Simulation summary

crystal & space group & system & functional & volume [Å³/atom] & lab value \\
\hline
Mo4S5Se3 & Cm & -2.4% biaxial strain in the (100) plane & PBE+D3(BJ) & 17.4 & - \\
KNbO$_6$SrZr & P4/nmm & +1.5% biaxial strain in the (001) plane & PBEsol & 13.8 & - \\
N$_2$TaZr & P4/mmm & - & AM05 & 11.0 & - \\
wurtzite GaN & P6$_3$mc & +1.2% biaxial strain in the (11-20) plane & Stillinger-Weber (force field) & 11.7 & unstrained GaN (P63mc): volume 11.52 Å³/atom (diffraction) \\
Cr$_2$FeSe$_4$ & C2/m & -3% biaxial strain in the (010) plane & r2SCAN & 15.4 & - \\
Cs$_4$F$_5$Tl & C2/m & - & PBEsol & 24.3 & - \\
In3GaN4 & P-43m & - & PBEsol & 14.4 & - \\
LaO$_6$Y$_3$ & R-3 & R3 order with 12% unlike pairs & MACE-MPA-0 (machine-learned potential) & 15.6 & - \\